Cs2Pt3US6 (Fmmm): calculated and measured properties

Volume. Calculations give 25.96 Å³/atom with r²SCAN+rVV10. In the lab it is 25.85 Å³/atom (101 K, diffraction).